DFT results

When the point defect Nb_Ru in orthorhombic ZrRuO4 in Cmmm, No. 65 (1 of 4 replaced) is calculated with DFT-r2SCAN (remark: doubtful: it includes the strain energy of another functional's geometry), the energy of substitution is -5.6 eV. When a (010) slab of monoclinic MgBe3O4 in Cm, No. 8 (5.7 Å thick film) is calculated with DFT-PBE, the average nearest-neighbor distance is 1.618 angstrom, the separation of the film's two opposite outermost atomic planes is 4.643 angstrom and the shortest nearest-neighbor distance is 1.534 angstrom. We ran HSE06@PBE on a (11-20) slab of trigonal B2NP in P3m1, No. 156 (7.2 Å thick film) and found that its calculated direct gap E_g,dir is 1.998 eV. We ran DFT-HSE06 on a two-dimensional crystal of rhombohedral SnBiSbTe4 in R3m, No. 160 (number of layers: 2) (remark: doubtful) and found that its electron affinity χ is 4.3 eV. When the point defect As_Se (site 4 of 4) in a sheet of GeSb2Se4 (1 of 16 replaced) is calculated with rev-vdW-DF2 (remark: doubtful), the work function is 5.2 eV. When Ti2HfCN2 in Immm is calculated with DFT-PBEsol, the DOS near E_F (about ±0.2 eV) is 0.327 states/eV per atom. When orthorhombic HfZr3CN3 in Amm2, No. 38 is calculated with optB88-vdW, the DOS near E_F (about ±0.4 eV) is 0.278 states/eV per atom and the energy relative to the composition-weighted average of HfZr3N4 and HfZr3C4 in their Cmmm forms is -35.82 meV per atom. We ran r2SCAN+SOC on a (11-20) slab of trigonal ZrSiC2 in P3m1, No. 156 (8.3 Å thick film) (remark: doubtful: it includes the strain energy of another functional's geometry) and found that its surface energy σ is 1.4 J m⁻². When monoclinic Cu2InAlO4 in C2/m, No. 12 is calculated with SevenNet-0 (machine-learned potential), the bulk modulus B is 140 GPa. When neutral antisite vanadium on the Li sublattice in orthorhombic Li2VAlO4 in Pmmn, No. 59 (periodic cell with 32 atoms) is calculated with PBE0 (remark: doubtful: the result may have an error that comes from the set-up or the analysis), the calculated widest band gap in the vicinity of the Fermi level is 1.786 eV. When trigonal ordered Ta0.75Nb0.25S2 in P-3m1, No. 164 is calculated with r2SCAN+D3(BJ), the DOS near E_F (about ±0.4 eV) is 0.466 states/eV per atom, the highest Γ-point phonon frequency of the simulation cell is 383.1 cm⁻¹ and the energy relative to the composition-weighted average of TaS2 and NbS2 in their P-3m1 forms is -2.586 meV per atom. We ran DFT-PBE on a (100) slab of orthorhombic ordered PtGe0.5Si0.5 in Pmn2_1, No. 31 (3.6 Å thick film) and found that its DOS near E_F (about ±0.2 eV) is 0.457 states/eV per atom. When Ag substituting for Ba in Ba2NbZrO6 in P4/mmm (1 in 8) is calculated with MACE-MPA-0 (machine-learned potential), the energy of substitution is 4.3 eV. When a (10-10) slab of hexagonal lutetium monotelluride in P6_3/mmc, No. 194 (10.4 Å thick film) is calculated with DFT-PBE (remark: doubtful: it includes the strain energy of another functional's geometry), the surface energy σ is 0.6 J m⁻². We ran DFT-PBE on a (100) slab of tetragonal diindium pentatelluride in I4/m, No. 87 (12.0 Å thick film) and found that its electron affinity χ is 4.3 eV. In experiments on bulk HfSe2 (P-3m1), the band gap is 1.1 eV. We ran HSE06@PBE on a two-dimensional crystal of 1T-hafnium(IV) selenide (number of layers: 2) and found that its calculated band gap is 1.2 eV. We ran DFT-PBE on a (11-20) slab of trigonal NiCuAl in P3m1, No. 156 (6.6 Å thick film) (remark: doubtful: it includes the strain energy of another functional's geometry) and found that its surface energy σ is 1.7 J m⁻². When a (010) slab of MnP-type palladium monosilicide (5.2 Å thick film) is calculated with DFT-r2SCAN, the work function is 4.6 eV. We ran GLLB-SC on a (100) slab of tetragonal SnSi2Ge3 in I-4m2, No. 119 (6.1 Å slab, dangling bonds saturated with H) and found that its calculated band gap is 1.7 eV. When monoclinic Al5InAs5P in Cm, No. 8 is calculated with DFT-PBE (remark: doubtful), the electron band mass is 0.32 m0. We ran SCAN on N substituting for O (next to 1 W) in WMoO6 in P4mm (16.7% N) and found that its net spin magnetisation per cell is 1 μB and its maximum site-projected spin moment is 0.501 μB. Experiment gives BN (cubic, F-43m) an electron affinity of -0.3 eV. We ran DFT (LDA) on a two-dimensional crystal of hexagonal boron nitride in P-6m2, No. 187 (number of layers: 4) (remark: doubtful) and found that its electron affinity χ is 2.0 eV. We ran DFT-r2SCAN on trigonal MoSi4C5 in P3m1, No. 156 (remark: doubtful: the average over energy may be far from the value at the Fermi level itself, and can even change the other way) and found that its DOS near E_F (about ±0.4 eV) is 0.217 states/eV per atom. When a (110) slab of tetragonal ordered Sc0.5In0.5N in P4/mmm, No. 123 (6.8 Å thick film) is calculated with PBE0 (remark: doubtful: the step to a band edge, which was taken from another method's bands, may not hold here), the ionisation energy is 4.5 eV. We ran DFT-PBE on a (11-20) slab of rhombohedral InBNSb in R3m, No. 160 (9.0 Å thick film) and found that its work function is 4.4 eV. We ran DFT-PBE on the point defect Va_Mo^0 in trigonal WMoS2Se2 in P3m1, No. 156 (periodic cell with 24 atoms) and found that its net spin magnetisation per cell is 0.000 μB and its maximum site-projected spin moment is 0.000 μB. We ran rev-vdW-DF2 on a sheet of WCrO6 in P4/n (2 layers) (remark: doubtful) and found that its electron affinity χ is 8.6 eV. When rhombohedral In2Al2As3Sb in R3m, No. 160 is calculated with DFT-PBEsol, the a-axis lattice constant is 4.232 angstrom and the c-axis lattice parameter is 41.73 angstrom. When rhombohedral NiHfO3 in R-3, No. 148 is calculated with DFT-PBE, the Debye temperature from elastic constants is 415.8 K. We ran DFT-PBE on the point defect Va_Ge^0 (next to 1 Ge and 3 Sn) in trigonal Sn3Ge2Si in P3m1, No. 156 (24-atom simulation cell, with respect to the elemental phases) (remark: doubtful: it includes the strain energy of another functional's geometry) and found that its defect formation energy is 0.7 eV. We ran DFT-PBEsol on monoclinic Sc9Al2InN12 in C2/m, No. 12 and found that its hole eff. mass (directional harmonic avg.) is 0.573 m0 and its energy relative to the composition-weighted average of Sc3InN4 and Sc3AlN4 in their R-3m forms is 11.21 meV per atom. Measurements on HgTe (F-43m) find an electron affinity of 5.5 eV. We ran DFT-r2SCAN on a (10-10) slab of trigonal mercury(II) telluride in P3_221, No. 154 (13.7 Å thick film) and found that its electron affinity χ is 4.0 eV.